Formula, Space group, Method, Remark, Energy of formation [eV per atom], experiment
cubic calcium silicide (CaSi₂), Fm3̄m, MACE-MPA-0 (machine-learned potential), -, 0.54, CaSi2 (R-3m): formation enthalpy = -151 kJ/mol
trigonal beryllium zinc sulfide (BeZnS₂), P3m1, PET-OMAD-S (machine-learned potential), -, -0.92, -
hexagonal tantalum zirconium niobium nitride (TaZr₂NbN₄), P6̄m2, r2SCAN, -, -1.56, -
rhombohedral sodium phosphide (NaP₃), R3̄m, LDA, -, 0.33, -
trigonal SrAl₂Ga₂ intermetallic, P3̄m1, r2SCAN, -, -0.24, -
cubic HfAu₂Sn intermetallic, Fm3̄m, PBEsol, -, -0.32, -
rock-salt BP, -, PBEsol, -, 0.55, "BP (F-43m): formation enthalpy = -115 kJ/mol (give or take 0.024, from β-rhombohedral boron and white phosphorus, at 298 K, by fluorine combustion calorimetry)"
cubic LaGa₆ intermetallic, Pm3̄m, PBE, -, 0.25, -
tetragonal lead tin selenide (Pb₂SnSe₃), I4/mmm, LDA, -, -0.56, -
cubic potassium silver bromide (KAg₃Br₄), Pm3̄m, PBEsol, -, -0.67, -
C15 Au₂Pb, -, SevenNet-0 (machine-learned potential), -, -0.08, "formation enthalpy = -1.2 kJ/mol (MgCu2 type (C15), 298 K)"
hexagonal titanium tungsten nitride (TiWN₂), P6̄m2, PBE, -, -1.02, -
γ-AlTi, -, PBEsol, -, -0.41, formation enthalpy = -72.7 kJ/mol
hexagonal zirconium tantalum niobium nitride (ZrTaNb₂N₄), P6̄m2, rev-vdW-DF2, doubtful: it includes the strain energy of another functional's geometry, -1.45, -
rhombohedral C₂K₂MgO₆, R3̄m, PBEsol, -, -1.99, -
cubic strontium lead selenide (Sr₃PbSe₄), Pm3̄m, PBEsol, -, -1.69, -
Heusler AlRu₂Ti, Fm3̄m, PBEsol, -, -0.74, -
orthorhombic W₂CoNi intermetallic, Pmmm, r2SCAN, -, 0.14, -
tetragonal RhAgCu₂ intermetallic, P4/mmm, PBE, doubtful: it includes the strain energy of another functional's geometry, 0.13, -
AuAg2Ga, P-6m2, AM05, doubtful: it includes the strain energy of another functional's geometry, -0.05, -
OsO2, P42/mnm, r2SCAN, doubtful: it includes the strain energy of another functional's geometry, -1.08, "formation enthalpy = -295 kJ/mol (tetragonal, 298 K)"
trigonal AgSn₃ intermetallic, P3̄m1, r2SCAN, -, 0.24, -
tetragonal CN₂Zr₃, I4/mmm, PET-OMat-S (machine-learned potential), -, -1.55, -
tetragonal indium gallium phosphide (InGa₃P₄), P4̄m2, PET-OMat-S (machine-learned potential), -, -0.36, -